O7Ti2Yb2 (#227) by r2SCAN → bulk modulus 203 GPa; vs experiment: bulk modulus = 219 GPa (high-pressure X-ray diffraction)
zinc-blende GaP (F-43m) by HSE06 → highest phonon at Γ with LO-TO splitting 402 cm⁻¹, LO phonon at Γ 402 cm⁻¹; vs experiment: zone-centre LO phonon = 411 cm⁻¹ (298 K)
perovskite O3ScTb by r2SCANh → lattice constant a 5.715 Å, lattice constant b 7.902 Å, lattice constant c 5.426 Å; vs experiment: a = 5.454, b = 5.723, c = 7.915 Å (orthorhombic perovskite, single crystal, Pbnm setting, on the paper's own axes)
columbite CoNb2O6 by r2SCAN+D3 → formation energy -2.55 eV per atom
1T-PdTe2 by MS2 → formation energy -0.40 eV per atom; vs experiment: formation enthalpy = -0.2617 eV/atom (298.15 K, solution calorimetry)
1T-SnSe2 (P-3m1) by r2SCAN0 → theoretical band gap 2.27 eV; vs experiment: band gap = 1.0 eV (1T layered hexagonal (trigonal), optical absorption)
m-O2Zr by PBEsol → theoretical band gap 3.59 eV; vs experiment: band gap = 5.5 eV
O11Pb2Se2V2 (#2) by MS2 → lattice constant a 6.838 Å, lattice constant b 7.176 Å, lattice constant c 9.844 Å, cell angle α 96.69 degrees, cell angle β 93.39 degrees, cell angle γ 95.56 degrees
GdPd3 (#221) by rev-vdW-DF2 → volume 17.4 Å³ per atom; vs experiment: volume = 16.98 Å³/atom (diffraction)
rock-salt ClRb, geometry: r2SCAN-rVV10 by PBEsol (remark: on the structure from r²SCAN+rVV10) → electronic permittivity 2.39; vs experiment: electronic permittivity = 2.19
alpha-KLuO8W2 by LDA → longitudinal speed of sound 4.64 km/s, transverse speed of sound 2.32 km/s, Debye temperature 326 K; vs experiment: Debye temperature = 303 K (calorimetric, T^3 term of the low-temperature heat capacity)
cubic CdF2 by r2SCAN0 (remark: without LO-TO splitting) → highest zone-center phonon 320 cm⁻¹; vs experiment: highest zone-centre phonon = 315 cm⁻¹ (300 K, Raman scattering)
CuP2 (#14) by PBE → volume 16.3 Å³ per atom; vs experiment: volume = 16.14 Å³/atom (diffraction)
pyrite FeS2 (Pa-3) by rVV10 → bulk modulus 143 GPa; vs experiment: bulk modulus = 147 GPa (pyrite, single crystal, 298 K, derived from single-crystal elastic constants)
YAG (Y3Al5O12) (Ia-3d) by HSEsol → theoretical band gap 6.20 eV; vs experiment: band gap = 6.5 eV
lacunar spinel GaSe8V4 (#216) by LDA → formation energy -0.76 eV per atom
Br2Mn (#164) by r2SCAN+U+rVV10 (remark: in its own antiferromagnetic order) → magnetic moment 0.00 μB per atom
RbPSe6 (Pca21) by r2SCAN0 → lattice constant a 11.930 Å, lattice constant b 7.005 Å, lattice constant c 11.721 Å; vs experiment: a = 11.776, b = 6.858, c = 11.46 Å (293 K, diffraction, on the paper's own axes)
EuGe3Ir (#107) by PBE → formation energy -0.60 eV per atom
paraguanajuatite (Bi2Se3) by PET-MAD (a learned potential that was trained on r2SCAN), at its own relaxed structure and not DFT's → volume 29.8 Å³ per atom; vs experiment: volume = 28.38 Å³/atom (diffraction)
C15 Fe2Zr (#227) by r2SCAN → isotropic shear modulus 86.0 GPa, isotropic Young's modulus 212 GPa, isotropic Poisson's ratio 0.234, elastic constant C12 84.3 GPa, elastic constant C13 84.3 GPa, elastic constant C44 95.9 GPa; vs experiment: shear modulus = 75.6 GPa (longitudinal and transverse sound velocities), Young's modulus = 186 GPa (polycrystal, sound velocities), Poisson's ratio = 0.26 (polycrystal, derived from the sound-velocity E and G of Okada et al.)
B3Ba5FO9 (#62) by revTPSS → theoretical least direct gap 4.34 eV; vs experiment: optical gap = 5.3 eV (orthorhombic, Sr5(BO3)3F type, single crystal, 300 K, optical absorption)
α-P4S3 (#62) by MACE-MPA-0 (a learned potential that was trained on PBE), at its own relaxed structure and not DFT's → volume 31.3 Å³ per atom; vs experiment: volume = 24.29 Å³/atom (diffraction)
half-Heusler CoSbTi (#216) by HSEsol → Debye temperature 449 K; vs experiment: Debye temperature = 417 K (half-Heusler, from elastic constants, sound velocity measurement)